Simulation summary

Q: What does r2SCAN+rVV10 give for barium molybdenum oxide (Ba₂Mo₃O₁₀) (No. 12)?
A: The total magnetic moment per atom is 0.00 μB/atom.

Q: What does Boltzmann equation in r2SCAN+U, with Sc's mass set to 88.9 give for NiMnSc2O6 (P21/c) (temperature: 300, mass of: Sc, mass: 88.9) (remark: without scattering by spins)?
A: The lattice thermal conductivity along the b axis at 300 K (BTE, r2SCAN+U) with the atomic mass of one element modified is 4.49 W/mK and the c-axis lattice thermal conductivity at 300 K from the Boltzmann transport equation in r2SCAN+U with the atomic mass of one element modified is 3.84 W/mK.

Task: estimate the HSE result for Bi24Nb2O41 (P222).
Answer: bandgap calculated with spin–orbit coupling (SOC) 2.39 eV

Task: estimate the derived from a calculation of effective masses (r2SCAN on HSE06+D3's structure, without spin-orbit coupling) result for indium selenide (In₂Se₅) (No. 15).
Answer: r2SCAN in-plane m*e,max/m*e,min 3.58 and minimum in-plane me* (r2SCAN) 0.23 mₑ

Q: What does r²SCAN give for BaZnOTe (No. 63)?
A: The density ρ is 6.08 g/cm³, the energy relative to competing phases is 92 meV atom⁻¹ and the cohesive energy is 3.94 eV atom⁻¹.

Task: estimate the HSE result for AgTaWO6 (Ima2).
Answer: total magnetic moment per atom 0.00 μB/atom

Q: What does r²SCAN give for baddeleyite-type TaON (remark: without LO-TO splitting)?
A: The ω_max(Γ) is 845 cm^-1.
In experiments on it, the highest zone-centre phonon is 835 cm⁻¹ (powder, Raman at ambient conditions).

Q: What does r²SCAN give for the (101̄1) surface of intermetallic Dy₂Cr₂Fe₁₂Al₃ (No. 166)?
A: The work function φ is 3.86 eV.

Q: What does r²SCAN give for CaHf(BO₃)₂ (No. 148)?
A: The lattice contribution to the thermal conductivity along a at 300 K (Boltzmann transport, r2SCAN functional) is 7.77 W/mK, the b-axis κl at T = 300 K obtained by solving the BTE with the r²SCAN functional is 7.77 W/mK, the lattice thermal conductivity along [001] at 300 K obtained by solving the BTE with r2SCAN force constants is 4.70 W/mK, the phonon mean free path at 50% cumulative lattice thermal conductivity at 300 K (BTE, r2SCAN) is 41.8 nm, the isotropic average of the lattice thermal conductivity tensor at 300 K without isotopic disorder (phonon Boltzmann equation, r2SCAN meta-GGA) is 6.87 W/mK and the proportion of heat-carrying phonon scattering due to four-phonon interactions in an r2SCAN BTE calculation at 300 K is 4.1 %.

Q: What does r²SCAN give for intermetallic TaAl (No. 123)?
A: The majority-minus-minority spin polarisation of the current is 0.00 %, the smallest principal plasma frequency is 4.92 eV, the maximum plasma frequency over all directions is 6.68 eV, the resistivity–MFP product is 12.4 10⁻¹⁶ Ω m², the best-axis resistivity scaling figure of merit ρ0 × λ is 9.0 10⁻¹⁶ Ω m² and the product of bulk resistivity and mean free path along the least favourable axis is 15.2 10⁻¹⁶ Ω m².

Task: estimate the Boltzmann equation in r2SCAN+rVV10 result for barium zinc arsenide (Ba₂ZnAs₂) (No. 72).
Answer: coherence fraction κC/(κP + κC) at 300 K from r2SCAN BTE calculations 7.32 %, ratio of maximum to minimum directional lattice thermal conductivity at 300 K from the Boltzmann transport equation with the r2SCAN functional 1.56, minimum principal component of κph(300 K) from the BTE at the r²SCAN level 1.30 W/mK, ⟨Γ/ω⟩ (phonon BTE, r2SCAN, 300 K) 2.39 % and orientation-averaged phonon thermal conductivity at 300 K from r²SCAN Boltzmann transport calculations 1.63 W/mK

Task: estimate the Boltzmann equation in r2SCAN result for ZnAl2O4 spinel (Fd-3m).
Answer: coherence fraction κC/(κP + κC) at 300 K from r2SCAN BTE calculations 3.32 %, ratio of maximum to minimum directional lattice thermal conductivity at 300 K from the Boltzmann transport equation with the r2SCAN functional 1.00, minimum principal component of κph(300 K) from the BTE at the r²SCAN level 29.18 W/mK, ⟨Γ/ω⟩ (phonon BTE, r2SCAN, 300 K) 0.80 % and average lattice thermal conductivity at 300 K (r2SCAN) 29.2 W/mK
In experiments on it, the thermal conductivity is 27.3 W/(m K) (ceramic, 97.0% dense, xenon flash).

Q: What does r²SCAN give for rhombohedral NdAlO₃?
A: The lattice contribution to the thermal conductivity along a at 300 K (Boltzmann transport, r2SCAN functional) is 6.64 W/mK, the b-axis κl at T = 300 K obtained by solving the BTE with the r²SCAN functional is 6.64 W/mK, the lattice thermal conductivity along [001] at 300 K obtained by solving the BTE with r2SCAN force constants is 10.13 W/mK, the phonon mean free path at 50% cumulative lattice thermal conductivity at 300 K (BTE, r2SCAN) is 4.9 nm, the isotropic average of the lattice thermal conductivity tensor at 300 K without isotopic disorder (phonon Boltzmann equation, r2SCAN meta-GGA) is 7.85 W/mK and the proportion of heat-carrying phonon scattering due to four-phonon interactions in an r2SCAN BTE calculation at 300 K is 10.7 %.
As measured, it has a thermal conductivity of 7.5 W/(m K) (295 K).

Q: What does AMSET without the carriers' screening of phonons (r2SCAN's bands fitted to HSE06's, with spin-orbit coupling) give for Au2TeS (Cm)?
A: The S (AMSET, ne = 10¹⁹ cm⁻³, T = 900 K) is -220 μV/K, the intrinsic electron–polar-phonon scattering rate at 900 K is 21.8 per ps and the polar optical phonon (POP) fraction of intrinsic electron scattering at 900 K is 59 %.

Q: What does HSE give for MgSc2Te4 (Fd-3m)?
A: The calculated electronic band gap is 1.16 eV.

Q: What does r2SCANh give for Ca₂Si₂As₃P (No. 5)?
A: The ε∞ is 8.73, the wavenumber of the lowest optical phonon at the Γ point is 57 cm^-1 and the ω_max(Γ) with LO–TO splitting is 513 cm^-1.